{"compound": "tolbachite (CuCl2)", "system": "+3% shear, axes [100] and [010]", "method": "rev-vdW-DF2", "largest local magnetic moment (spin contribution) [μ_B]": 0.475, "strain energy [meV per atom]": 0.639, "shear stress τ [GPa]": 0.294, "measured": "CuCl2 (C2/m): ordered moment 0.5 μB (for Cu, at 2 K, by neutron diffraction, on a powder)"}
{"compound": "KBaFeO3", "space_group": "Cmce, no. 64", "method": "PBE+U", "largest local magnetic moment (spin contribution) [μ_B]": 4.100}
{"compound": "BaGe2V2O8", "space_group": "P-3m1, no. 164", "method": "PBE+U", "largest local magnetic moment (spin contribution) [μ_B]": 1.870}
{"compound": "CoZnAsCl", "space_group": "Cm", "method": "PBE+D3(BJ)", "remark": "not the ground state", "largest local magnetic moment (spin contribution) [μ_B]": 2.024}
{"compound": "Ba4TiMn3O12", "space_group": "Cmmm, no. 65", "method": "PBE+U", "largest local magnetic moment (spin contribution) [μ_B]": 3.510}
{"compound": "MnNiTi2O6", "space_group": "R3, no. 146", "method": "PBE", "largest local magnetic moment (spin contribution) [μ_B]": 4.225}
{"compound": "AgMnP2O7", "space_group": "P21", "method": "r²SCAN", "largest local magnetic moment (spin contribution) [μ_B]": 3.820}
{"compound": "Ba2ScCoO5", "space_group": "Imma, no. 74", "method": "PBE+U", "largest local magnetic moment (spin contribution) [μ_B]": 2.840}
{"compound": "Na4Fe3O6", "space_group": "C2/m, no. 12", "method": "r²SCAN", "largest local magnetic moment (spin contribution) [μ_B]": 3.520}
{"compound": "ScFeCo2", "space_group": "R-3m, no. 166", "method": "PBE", "largest local magnetic moment (spin contribution) [μ_B]": 2.530}
{"compound": "NaCa3V4O12", "space_group": "R-3", "method": "r²SCAN", "largest local magnetic moment (spin contribution) [μ_B]": 0.930}
{"compound": "Cr2OSI2", "space_group": "Pmm2, no. 25", "system": "at 1 gigapascals", "method": "r2SCAN+rVV10", "largest local magnetic moment (spin contribution) [μ_B]": 3.097}
{"compound": "HfTi2VS8", "space_group": "Pmmm, no. 47", "method": "PBE", "largest local magnetic moment (spin contribution) [μ_B]": 0.984}
{"compound": "K2NiF4-type La2CoO4", "system": "FM", "method": "PBE", "largest local magnetic moment (spin contribution) [μ_B]": 1.496, "measured": "La2CoO4 (phase not stated): ordered moment 2.9 μB (single crystal, for Co, same in both magnetic phases, not corrected for zero-point reduction, neutron diffraction)"}
{"compound": "La2CoGa7", "space_group": "P-4m2, no. 115", "method": "PBE", "largest local magnetic moment (spin contribution) [μ_B]": 0.770}
{"compound": "CsCrS2", "space_group": "R-3m", "method": "HSE06", "largest local magnetic moment (spin contribution) [μ_B]": 2.894}
{"compound": "Eu4Hf3TiO12", "space_group": "P4/mmm, no. 123", "method": "PBE+U", "largest local magnetic moment (spin contribution) [μ_B]": 6.740}
{"compound": "FeSO4F", "space_group": "C2/c, no. 15", "method": "PBE+U", "largest local magnetic moment (spin contribution) [μ_B]": 4.380, "measured": "ordered moment 4.32 μB (for Fe, at 2 K, by neutron diffraction)"}
{"compound": "CoBrCl", "system": "sheet", "method": "HSE06", "largest local magnetic moment (spin contribution) [μ_B]": 2.643}
{"compound": "CoNiBr4", "system": "two-dimensional crystal, under an in-plane biaxial strain of +2.25%", "method": "LDA", "largest local magnetic moment (spin contribution) [μ_B]": 2.310, "strain energy [meV per atom]": 7.141, "mean normal membrane stress (tension positive) [N/m]": 1.344}
{"compound": "Cs2LiFe3F12", "space_group": "C2/m, no. 12", "method": "PBE+U", "largest local magnetic moment (spin contribution) [μ_B]": 4.420}
{"compound": "H4MnO2BrCl", "space_group": "Cm", "method": "HSE06", "largest local magnetic moment (spin contribution) [μ_B]": 4.598}
{"compound": "NiBrI", "system": "sheet, on the lattice of NiClI", "method": "HSE06", "largest local magnetic moment (spin contribution) [μ_B]": 1.493}
{"compound": "Ni2NBr", "space_group": "P-6m2, no. 187", "method": "HSE06", "largest local magnetic moment (spin contribution) [μ_B]": 1.579}